Computed values

Within PET-OMat, Reuss's bound at 300 K (on a structure that the potential relaxed and DFT didn't), NiH in Fm-3m is found to have a bulk modulus in the Reuss approximation at 300 K computed with a machine-learned force field of 177 GPa. Measurements on it find a bulk modulus of 191 GPa (gamma2, fcc metal lattice with octahedral H (rocksalt), powder, 300 K, x-ray diffraction equation of state).
Within PBEsol, CaSn2N2 in P-3m1 is found to have an E_f of -0.41 eV atom⁻¹.
Mo5NiGe2 in I4/mcm, No. 140 was studied in r2SCAN, where its E_f equals -0.08 eV atom⁻¹.
CaAuN in F-43m, No. 216 was studied in r2SCAN, where its crystal density equals 8.41 g/cm³, its ΔE vs. competing phases equals 584 meV atom⁻¹ and its electronic DOS g(EF) equals 0.11 per eV per atom.
Within r2SCAN+rVV10, N-phase NaNbO3 is found to have a maximum thickness-extensional electromechanical coupling k_t² of 32.7 %, a d33,max of 72.7 pC/N, a maximum longitudinal piezoelectric stress coefficient of 5.59 C/m², a maximum e31,f of 6.82 C/m², a maximum longitudinal piezoelectric voltage coefficient of 85.2 mV m/N and a highest thin-film figure of merit for energy harvesting (e31,f²/ε) of 57.0 GPa.
K2Ti(BO3)2 in R-3m, No. 166 was studied in r2SCAN, where its net magnetic moment μ equals 0.00 μB per atom.
ZrNbCAs in P-3m1, No. 164 was studied in r2SCAN, where its E_f equals -0.97 eV atom⁻¹.
Within r2SCAN, Cr2Ir2C in R-3m, No. 166 is found to have a maximum on-site magnetic moment of 0.85 μB, a Js of 0.00 T, an unsigned degree of spin polarisation at EF of 0.0 % and an energy of the lowest non-ferromagnetic order relative to the ferromagnetic state of -18 meV per magnetic atom.
TiW2B4 in Immm, No. 71 was studied in PBEsol, where its incompressibility equals 326 GPa.
ZrOSe in Pnma, No. 62 was studied in r2SCAN+rVV10, where its mean refractive index change per unit pressure equals 2.35 10⁻³ per GPa, its stress-optical constant C_max equals 17.77 per TPa, its maximum acousto-optic figure of merit M2 for longitudinal waves equals 7.62 10⁻¹⁵ s³/kg and its max. Brillouin FOM (n⁷p²/ρv) equals 523 10⁻⁹ m² s/kg.
Li2Au3Sn in P-3m1, No. 164 was studied in anisotropic Eliashberg theory in PBEsol, where its anisotropic Eliashberg Tc equals 0.8 K.
CaHfS3 in Pnma was studied in r2SCAN, where its crystal density equals 4.78 g/cm³, its ΔE vs. competing phases equals 30 meV atom⁻¹ and its atomization energy per atom equals 5.50 eV atom⁻¹.
ScZrTcPt in F-43m, No. 216 was studied in r2SCAN, where its phonon-limited resistivity at 300 K along the most conductive direction (r2SCAN) equals 10.98 μΩ-cm, its ratio of the largest to the smallest principal resistivity calculated with r2SCAN equals 1, its phonon-limited resistivity at 77 K from the Ziman formula (r2SCAN) equals 1.66 μΩ-cm, its temperature coefficient of the phonon-limited resistivity at 300 K in r2SCAN equals 0.365 % per K, its Drude mean free time of electrons at 300 K from the r2SCAN functional equals 38.8 fs and its r2SCAN plasma frequency equals 3.39 eV.
RaGaAl in P-6m2, No. 187 was studied in PBEsol, where its net magnetic moment μ equals 0.00 μB per atom.
NaBaCd4As4 in P2/m, No. 10 was studied in r2SCAN, where its crystal density equals 5.70 g/cm³, its ΔE vs. competing phases equals 43 meV atom⁻¹, its atomization energy per atom equals 2.44 eV atom⁻¹ and its electronic DOS g(EF) equals 0.36 per eV per atom.
Within r2SCAN+rVV10, β-GaSe in P63/mmc is found to have a crystal density of 5.04 g/cm³, a ΔE vs. competing phases of -90 meV atom⁻¹ and an atomization energy per atom of 3.54 eV atom⁻¹. In experiments on GaSe (P63/mmc), the density is 5.03 g/cm³ (hexagonal).
LiBeAs in Pnma was studied in HSE06+D3, where its cell volume per atom equals 12.8 Å³ per atom. Experiment gives LiBeAs (P4/nmm) a volume of 14.57 Å³/atom (diffraction).
Within HSE06, rhombohedral GeSe in R3m is found to have a computed bandgap of 0.66 eV. In experiments on GeSe (Pnma), the band gap is 1.08 eV (indirect).
Within HSE06, Cd(OH)Cl in P3m1, No. 156 is found to have a computed minimum direct energy gap of 4.20 eV.
SrCa2Bi2 in P-3m1, No. 164 was studied in PBEsol, where its net magnetic moment μ equals 0.00 μB per atom.
Within r2SCAN+rVV10, Ba3AsI3 perovskite is found to have a net magnetic moment μ of 0.00 μB per atom.
ordered ZrNI0.5Cl0.5 in C2/m, No. 12 was studied in r2SCAN+rVV10, where its me* equals 0.79 m_e.
CaPtAl6 in P4/mmm, No. 123 (wavelength: 633, thickness: 10) was studied in PBE, for the best-conducting or the mean polarisation, where its lowest plasmon energy (best-conducting or mean polarization) equals 14.45 eV.
Within r2SCAN, La3PtIn5 in P-62m, No. 189 is found to have a room-temperature resistivity of 78.5 μΩ-cm.